LuAP (P63/mmc, No. 194)
functional: DFT-r2SCAN
remark: without LO-TO splitting
highest-frequency Γ mode without LO–TO splitting: 850 cm-1

FeKSe2 (I-42d, No. 122)
functional: DFT-r2SCAN
calculated lowest direct bandgap: 1.27 eV

zirconium vanadate (R-3m, No. 166)
functional: DFT-r2SCAN
cell volume per atom: 19.8 Å^3/atom

HgTm (Pm-3m, No. 221)
functional: PBEsol, at 300 K with vibrations
V(300 K) from PBEsol including phonons: 23.80 Å^3/atom
lab value: volume 23.96 Å³/atom (diffraction)

RuYSiF (P4/nmm, No. 129)
functional: DFT-PBE
mass density: 6.06 g/cm³
ΔE vs. competing phases: 128 meV per atom
E_coh: 5.99 eV per atom
DOS(EF): 0.36 per eV per atom

ZrLaNaO4 (Pnma, No. 62)
functional: DFT-r2SCAN
mass density: 5.37 g/cm³
ΔE vs. competing phases: 31 meV per atom
E_coh: 6.47 eV per atom

NaOH (R3m)
functional: PBE0
calculated lowest direct bandgap: 5.73 eV
mass density: 1.89 g/cm³
lab value: NaOH (Cmcm): density 2.03 g/cm³

tetracalcium trialuminate (I-43m, No. 217), gap: G0W0
functional: the Bethe-Salpeter equation (on r2SCAN's bands, from G0W0's gap)
calculated excitation energy of the lowest bright exciton (using the G0W0 quasiparticle gap): 5.60 eV

PdSe2Br6 (C2/m, No. 12)
functional: rev-vdW-DF2
cell volume per atom: 32.7 Å^3/atom

CoZr4P (P4/mcc, No. 124), compare: mixture
functional: BEEF-vdW
E_f (BEEF-vdW): -0.618 eV per atom
BEEF-vdW ensemble spread in E_form: 0.064 eV per atom
ensemble uncertainty of the reaction energy for formation from the competing phases: 15 meV per atom
share of ensemble functionals that energetically favor it over the mixture of competing phases: 0.0 %

MgGa2Ge2O8 (P21/c)
functional: DFT-r2SCAN
effective hole mass mh* along the direction of largest mass: 7.09 m₀
splitting between the top two valence bands at the VBM: 0.21 eV
smallest splitting between the lowest and next conduction bands near the conduction band minimum: 2.48 eV
smallest separation ΔE_min to the next band for near-edge hole states: 0.00 eV
splitting between the spin-up and spin-down conduction band minima: 0.00 eV
energy separation between the VBM and the opposite-spin valence band edge: 0.00 eV

In2TcZr2Li (P4/mmm, No. 123)
functional: DFT-PBEsol
net magnetic moment μ: 0.00 μ_B/atom

BeCaSi (P-6m2, No. 187)
functional: DFT-r2SCAN
r2SCAN plasma frequency: 3.39 eV
ρ(300 K) for 8 nm × 8 nm wire from r2SCAN: 49.0 μΩ-cm
r2SCAN electron-phonon resistivity at 77 K in the Ziman approximation: 3.05 μΩ-cm
phonon-limited temperature coefficient of resistivity α (r2SCAN, 300 K): 0.43 % per K
r2SCAN Drude scattering time τ at 300 K: 12.4 fs
resistivity anisotropy ρ_max/ρ_min (r2SCAN): 1.77

B20 cobalt monosilicide (P213, No. 198)
functional: DFT-r2SCAN
mean absorption cross section per unit volume of a small sphere in water at wavelengths from 400 to 700 nm: 11.0 μm² per μm³

PbSr2Na2O5 (P-1, No. 2)
functional: r2SCAN, quasi-harmonic to first order
r2SCAN-calculated average linear thermal expansivity at T = 300 K: 12.4 ppm/K
linear thermal expansivity α averaged from 300 K to 1000 K using the r2SCAN meta-GGA: 13.5 ppm/K
Grüneisen γ (300 K, r²SCAN): 1.06
(∂P/∂T)_V at 300 K (r2SCAN): 2.51 MPa/K

Ti2Al5NaO12 (Pbam, No. 55)
functional: DFT-r2SCAN
net magnetic moment μ: 0.00 μ_B/atom

magnesium metagermanate (R3c, No. 161)
functional: r2SCAN+rVV10
calculated VBM–CBM gap: 3.64 eV
lab value: MgGeO3 (Pbca): optical gap 5.68 eV (polycrystal, 295 K, diffuse reflectance)

Ti3K4S14 (C2/c, No. 15)
functional: r2SCANh
E_f: -1.19 eV per atom

CaAs2O6 (P-31m, No. 162)
functional: DFT-r2SCAN
cell volume per atom: 11.5 Å^3/atom

orthorhombic Ni3Ta
functional: DFT-r2SCAN
√⟨v_F²⟩: 3.17 10⁵ m/s
plasma frequency anisotropy ωp,max/ωp,min: 1.46

Li4Zn3Ge (P-4m2)
functional: DFT-r2SCAN
flat-surface solar absorptance: 40 %
−ε′/ε″ (633 nm): 0.44
optical reflectance for 633 nm light: 51 %
visible light transmittance of a film 10 nm thick: 50 %
633 nm reflectivity contrast between light polarizations: 1 points
ωp,mid/ωp,max (principal values): 1

Pb3Zr5N (P63/mcm, No. 193)
functional: a learned potential, quasi-harmonic to first order, on a structure that the potential relaxed and DFT didn't
thermal expansion coefficient along the c axis at 300 K from a machine-learned potential: 14.8 ppm/K

TlNaCO3 (C2/m, No. 12)
functional: r2SCAN+rVV10
mass density: 5.81 g/cm³
ΔE vs. competing phases: 16 meV per atom
E_coh: 4.85 eV per atom

vacancy-ordered double perovskite cesium platinum iodide
functional: r2SCAN+rVV10
calculated Kane parameter Ep for the transition across the lowest direct bandgap: 0.00 eV
calculated absorption onset relative to the band gap: 0.68 eV

NiLaSi3 (I4mm, No. 107)
functional: DFT-r2SCAN
minimum swap energy ΔE_swap over pairs of unlike atoms: 0.90 eV

scandium oxybromide (P4/nmm, No. 129)
functional: DFT-r2SCAN
remark: without LO-TO splitting
highest-frequency Γ mode without LO–TO splitting: 600 cm-1

YSb3 (Pm-3m, No. 221)
functional: DFT-r2SCAN
cell volume per atom: 26.9 Å^3/atom

AlAu7AgCu2O2 (R3m, No. 160)
functional: r2SCAN+rVV10
net magnetic moment μ: 0.00 μ_B/atom

AuAlTe2 (Ibam)
functional: DFT-HSE06
calculated lowest direct bandgap: 1.53 eV

Sc2PbSe4 (Pnma, No. 62)
functional: r2SCAN+rVV10
net magnetic moment μ: 0.00 μ_B/atom

Tl3NaSe4 (Cccm, No. 66)
functional: r2SCAN+rVV10
remark: without LO-TO splitting
highest-frequency Γ mode without LO–TO splitting: 200 cm-1

ZnPtNbLi (F-43m, No. 216)
functional: DFT-PBE
E_f: -0.46 eV per atom